Simulation summary

r²SCAN+rVV10 predicts that W2TiMoTe8 (P3m1) has a DOS within ~0.4 eV of E_F of 0.229 states/eV per atom.

DFT (PBEsol) gives ScMnNi4 (F-43m) a net spin moment of 0.88 μB per atom.

DFT (PBEsol) predicts that Ti3VO8 (C222) has an E_f of -2.96 eV per atom.

HISS gives Co4Au (I4/m) (spins alternating (001) planes) a DOS within ~0.4 eV of E_F of 0.274 states/eV per atom and a largest atomic spin magnetic moment of 1.846 Bohr magnetons.

PBE0@PBE predicts that ZrPtS4 (P2/m) (+2% biaxial strain in the (100) plane, other dimensions held) has a calculated minimum direct band gap of 2.557 eV.

DFT (PBEsol) predicts that Sc2MnCuSi4 (Amm2) (on the lattice of Sc2MnCuGa4) has a DOS within ~0.2 eV of E_F of 0.486 states/eV per atom, a spin polarization near the Fermi level of -2.24 % and a largest atomic spin magnetic moment of 0.662 Bohr magnetons.

DFT (PBEsol) predicts that Ru2Pt (P-3m1) (at 20 GPa) has a DOS within ~0.2 eV of E_F of 1.152 states/eV per atom, a spin polarization near the Fermi level of -6.64 % and a largest atomic spin magnetic moment of 1.134 Bohr magnetons.

DFT (PBEsol) gives CoPd5 (R32) (-2% biaxial strain in the (0001) plane) a cell parameter a of 4.599 Å, a length of lattice vector c of 13.57 Å, a density ρ of 11.85 g/cc, a mean nearest-neighbour (NN) spacing of 2.650 Å, a shortest Co nearest-neighbour distance of 2.655 Å and a maximum distance from Co to its first-shell neighbors of 2.729 Å.

DFT (r2SCAN) gives Cd2HgZnSe4 (Ima2) a harmonic mean of the directional hole effective masses of 0.173 m_e and a relative energy vs. Amm2 ordering of -1.523 meV/atom.

PBEsol+DMFT predicts that Fe5B2Si (I4/mcm) (+2.4% uniaxial strain along [100], other dimensions held) has a calculated band gap of 0.00 eV. Experiment gives unstrained Fe5B2Si (I4/mcm) a band gap of 0 eV (metallic, no gap).

rev-vdW-DF2 gives MoCoIrGe (F-43m) a cell volume per atom of 13.5 Å³/atom.

rVV10 predicts that SnBrI (Pnma) has a harmonic mean of the directional hole effective masses of 0.552 m_e.

DFT (PBEsol) predicts that MgZrSc5Sn (Amm2) has a cell volume per atom of 22.3 Å³/atom.

DFT (PBEsol) gives Sn3Cd4S3Se4 (R3m) (on the lattice of Sn3Ge4S3Se4) a mean nearest-neighbour (NN) spacing of 2.802 Å and an average distance from the Cd site to its 6 nearest neighbors of 2.772 Å.

DFT (r2SCAN) predicts that CoIrSi (P63/mmc) has an E_f of -0.31 eV per atom.

LAK predicts that Ga2AlPSe3 (Cm) (on the lattice of Ga2AlAsSe3) has an effective mass of electrons of 0.17 m_e.

SevenNet-0+D3(BJ) (machine-learned potential) gives Sc4Se3Te3 (R-3m) (-1.5% biaxial strain in the (0001) plane) a total energy per atom referenced to zero strain of 2.526 meV/atom and a mean in-plane stress (negative in compression) of -1.084 GPa.

DFT (r2SCAN) predicts that Ag3CuSe2 (R32) (-1.5% biaxial strain in the (11-20) plane) has a total energy per atom referenced to zero strain of 2.631 meV/atom and a mean in-plane stress (negative in compression) of -1.358 GPa.

MACE-MPA-0 (machine-learned potential) gives AgNi2VS4 (P-42m) a G_VRH of 11.73 GPa, a VRH-averaged elastic modulus E of 30.94 GPa, a single-crystal elastic constant C11 of 66.90 GPa, a single-crystal elastic constant C12 of 16.19 GPa, a single-crystal elastic constant C13 of 14.79 GPa and a single-crystal elastic constant C33 of 39.12 GPa.

DFT (r2SCAN) gives stannite Cu2CdGeTe4 (+2.4% biaxial strain in the (001) plane) a cell parameter a of 6.332 Å, a length of lattice vector c of 11.64 Å, a density ρ of 5.854 g/cc, a mean nearest-neighbour (NN) spacing of 2.633 Å, a shortest Cu nearest-neighbour distance of 2.591 Å and a maximum distance from Cu to its first-shell neighbors of 2.591 Å. Measurements on unstrained Cu2CdGeTe4 (I-42m) find a = 6.13 Å. Measurements on unstrained Cu2CdGeTe4 (tetragonal, I-42m) find a density of 6.05 g/cm³.

DFT (r2SCAN) predicts that Y9Al3SO2 (P-3m1) (+1.5% uniaxial strain along [0001]) has a cell volume per atom of 23.0 Å³/atom.

MN15-L predicts that α-ditantalum carbide (P-3m1) (remark: doubtful) has a mean carrier speed at the Fermi energy of 4.538 10⁵ m/s.

LAK predicts that SeO2Br2 (P4/mmm) (on the lattice of TeO2Br2) has a DOS within ~0.2 eV of E_F of 0.622 states/eV per atom.

PET-OMat-S+D3(BJ) (machine-learned potential) gives C8H10N2O3 (Cc) (remark: doubtful: it relaxed to a cell whose proportions differ from the given one's by over 8%) a cell volume per atom of 9.7 Å³/atom. When it is measured, the volume is 10.17 Å³/atom (223 K, diffraction).